First-principles data

DFT-r2SCAN run on Heusler SnPt2Sc (remark: without LO-TO splitting) finished: highest zone-center phonon frequency = 210 cm-1
DFT-PBEsol run on CdPt (space group P-6m2) finished: density of states within about 0.2 eV of the Fermi level = 0.546 states/eV per atom, mean Fermi velocity = 6.791 10⁵ m/s, shear modulus (Hill average) = 51.56 GPa, Young's modulus (Hill average) = 140.2 GPa, elastic constant C11 = 217.8 GPa, elastic constant C12 = 123.9 GPa
BLYP run on AuIr (space group #187) finished: density of states within about 0.2 eV of the Fermi level = 1.328 states/eV per atom, mean Fermi velocity = 3.315 10⁵ m/s, spin polarisation near the Fermi level = -6.89 %, largest spin moment on one atom = 0.306 μB, Drude plasma energy (mean over directions) = 6.548 eV, Drude plasma energy (in the basal plane) = 6.771 eV
PBEsol+D3(BJ) run on parascandolaite (potassium trifluoromagnesate), at p = 9 GPa (remark: doubtful) finished: hole mass (harmonic mean over directions) = 2.186 m_e
DFT-PBEsol run on hexagonal titanium diboride, at p = 7.5 GPa finished: elastic constant C33 = 516.0 GPa, elastic constant C44 = 299.8 GPa, Poisson's ratio (Hill average) = 0.130, longitudinal speed of sound in a polycrystal = 12.00 km/s, transverse speed of sound in a polycrystal = 7.830 km/s, elastic Debye temperature = 1269 K; vs measured: TiB2 (P6/mmm) at ambient pressure: C33 432 GPa (single crystal, dynamic resonance), C44 250 GPa (single crystal), Poisson's ratio 0.11 (polycrystal), longitudinal speed of sound 10850 m/s (ceramic, ultrasonic), transverse speed of sound 7.32 km/s (ceramic, density 4.48 g/cm3), Debye temperature 807 K (calorimetric, low temperature, acoustic modes only convention, low-temperature heat capacity)
DFT (LDA) run on ScAlN2 (space group R-3m), +0.8% biaxial strain in the (0001) plane finished: volume = 9.6 Å³/atom
PET-OMAD-S (machine-learned potential) run on CaGe2 (space group P-3m1) finished: shear modulus (Hill average) = 27.17 GPa, Young's modulus (Hill average) = 69.37 GPa, elastic constant C11 = 101.5 GPa, elastic constant C12 = 38.74 GPa, elastic constant C13 = 34.74 GPa, elastic constant C33 = 61.77 GPa
HSE06@PBE run on rhombohedral lanthanum aluminium oxide finished: computed smallest direct gap = 5.992 eV; vs measured: band gap 5.6 eV (perovskite)
DFT-PBE run on face-centered cubic titanium finished: volume = 17.4 Å³/atom; vs measured: Ti (P63/mmc): volume 17.64 Å³/atom (diffraction)
DFT-r2SCAN run on InGa3N4 (space group I-42m) finished: volume = 12.4 Å³/atom
MACE-MPA-0 (machine-learned potential) run on TiWRuIr (space group P4mm) finished: lowest optical phonon at the zone centre (negative if imaginary) = 71.27 cm⁻¹
DFT-r2SCAN run on ZrCO4 (space group #141) finished: computed smallest direct gap = 5.007 eV
DFT-PBEsol run on FeSi-type osmium monosilicide (space group #198) finished: volume = 13.4 Å³/atom; vs measured: volume 13.22 Å³/atom (diffraction)
Tersoff (force field) run on ZB gallium monoarsenide, +2.4% axial strain in the [110] direction finished: energy relative to the unstrained cell = 3.753 meV/atom, uniaxial stress, positive in tension = 2.164 GPa
PBE+rVV10L run on Ta2Nb3 (space group R-3m) finished: volume = 18.0 Å³/atom
DFT (LDA) run on rocksalt zirconium(III) nitride (space group #225) finished: density of states within about 0.4 eV of the Fermi level = 0.321 states/eV per atom